{"compound": "Cu4Al2InBS8", "space_group": "C2", "system": "+1% biaxial strain in the (001) plane", "method": "DD-r2SCANH", "calculated minimum vertical band gap [eV]": 2.692}
{"compound": "Sn2Ge5Se3Te4", "space_group": "Cm", "method": "HSE06 hybrid DFT", "calculated minimum vertical band gap [eV]": 0.259}
{"compound": "C5H8N4O4", "space_group": "Cc", "system": "under 2 GPa", "method": "HSE06+D3(BJ)", "calculated minimum vertical band gap [eV]": 4.844, "m_h* (harmonic average over directions) [m_0]": 2.836}
{"compound": "As4Se2S3", "space_group": "C2/c", "method": "r2SCAN+D3(BJ)", "calculated minimum vertical band gap [eV]": 1.057}
{"compound": "BaIn2Te4", "space_group": "I422", "method": "WC", "calculated minimum vertical band gap [eV]": 1.153}
{"compound": "Be2Mg3Se2Te3", "space_group": "R3m", "system": "biaxially strained by +2% in the (0001) plane, cell otherwise fixed", "method": "B3LYP", "calculated minimum vertical band gap [eV]": 2.751}
{"compound": "KLaTi2O6", "space_group": "Amm2", "method": "mBJ", "calculated minimum vertical band gap [eV]": 3.132}
{"compound": "Sn2GeZnSe4", "space_group": "Pm", "method": "HSE06 hybrid DFT", "calculated minimum vertical band gap [eV]": 0.682, "m_h* (harmonic average over directions) [m_0]": 0.452}
{"compound": "AlTiTaO6", "space_group": "P42nm", "method": "GW (G0W0@r2SCAN)", "calculated minimum vertical band gap [eV]": 3.694}
{"compound": "La2AsN", "space_group": "P4/mmm", "system": "+2.4% uniaxial strain along [110], other dimensions held", "method": "HSEsol", "remark": "doubtful: the gap is so narrow that the bands may be crossed or inverted", "calculated minimum vertical band gap [eV]": 0.120}
{"compound": "C10H4Br2N4S4", "space_group": "P21/c", "system": "under 4 GPa", "method": "DD-RSH-CAM", "calculated minimum vertical band gap [eV]": 2.513}
{"compound": "C8H18N2O4", "space_group": "C2/m", "method": "HSE06+D3(BJ)", "calculated minimum vertical band gap [eV]": 6.898}
{"compound": "stannite Cu2CdSnSe4", "space_group": "I-42m", "method": "HSE06 hybrid DFT", "calculated minimum vertical band gap [eV]": 0.633, "observed": "band gap = 0.96 eV"}
{"compound": "Pb4SrTe5", "space_group": "R-3m", "method": "DFT-LDA", "calculated minimum vertical band gap [eV]": 0.988}
{"compound": "HfTiPtS6", "space_group": "P3m1", "method": "HSEsol", "calculated minimum vertical band gap [eV]": 1.063}
{"compound": "SrGeH6", "space_group": "Fm-3m", "method": "DD-RSH-CAM", "calculated minimum vertical band gap [eV]": 4.470}
{"compound": "C48H20I4", "space_group": "P-1", "method": "HSE06+D3(BJ)", "calculated minimum vertical band gap [eV]": 2.754}
{"compound": "LiAgB2S4", "space_group": "I-4", "system": "+3.38% shear, axes [110] and [001]", "method": "HSE06 hybrid DFT", "calculated minimum vertical band gap [eV]": 3.449, "ΔE vs. the undeformed cell [meV per atom]": 2.875, "shearing stress (τ) [GPa]": 1.768}
{"compound": "33R-SiC", "space_group": "R3m", "system": "under 8 GPa", "method": "EV93", "calculated minimum vertical band gap [eV]": 3.275, "observed": "SiC (cubic, F-43m) at ambient pressure: smallest direct gap = 6.0 eV (300 K)"}
{"compound": "WS2", "space_group": "P-6m2", "system": "biaxially strained by +1.5% in the (0001) plane, cell otherwise fixed", "method": "LC-ωPBE", "calculated minimum vertical band gap [eV]": 6.018, "observed": "unstrained WS2 (P63/mmc): smallest direct gap = 1.98 eV (300 K, A exciton transition energy, exciton binding not added)"}
{"compound": "ordered Ge0.5Si2.5N4", "space_group": "I-4", "method": "evGW0@r2SCAN", "calculated minimum vertical band gap [eV]": 6.074}
{"compound": "ZrP2O6F2", "space_group": "P-3m1", "method": "r2SCAN+D3(BJ)", "calculated minimum vertical band gap [eV]": 4.810}
{"compound": "In2Al3NP4", "space_group": "R3m", "method": "evGW0@r2SCAN", "calculated minimum vertical band gap [eV]": 0.599}
{"compound": "YVO4", "space_group": "I41/amd", "system": "+2% biaxial strain in the (100) plane", "method": "SCAN", "calculated minimum vertical band gap [eV]": 3.301, "observed": "unstrained YVO4 (I41/amd): optical gap = 4.0 eV (approximate absorption edge)"}
{"compound": "ordered Sc0.25Ga0.75N", "space_group": "P-43m", "method": "mTASK", "calculated minimum vertical band gap [eV]": 3.527}
{"compound": "GaAl6P4As3", "space_group": "R3m", "method": "evGW0@r2SCAN", "calculated minimum vertical band gap [eV]": 2.894}
{"compound": "Kr", "space_group": "Fm-3m", "system": "under 4 GPa", "method": "HISS", "calculated minimum vertical band gap [eV]": 9.630, "median energy of optical transitions [eV]": 14.59, "observed": "Kr (solid, Fm-3m) at ambient pressure: band gap = 11.6 eV (single crystal)"}
{"compound": "Mg2ZnSe2Te", "space_group": "I-4m2", "method": "GW (G0W0@r2SCAN)", "calculated minimum vertical band gap [eV]": 3.273}
{"compound": "SrAg6F8", "space_group": "R-3", "method": "HSEsol", "calculated minimum vertical band gap [eV]": 2.410}
{"compound": "ordered K0.75Na0.25NbO3", "space_group": "Im-3m", "system": "-3.6% isotropic strain within the (111) plane", "method": "M11", "calculated minimum vertical band gap [eV]": 8.338}
{"compound": "ordered AlP0.8Sb0.2", "space_group": "R3m", "method": "HSE06 hybrid DFT", "calculated minimum vertical band gap [eV]": 1.405}
{"compound": "Pb3Cd2Se5", "space_group": "R-3m", "method": "HSE06 hybrid DFT", "calculated minimum vertical band gap [eV]": 0.975}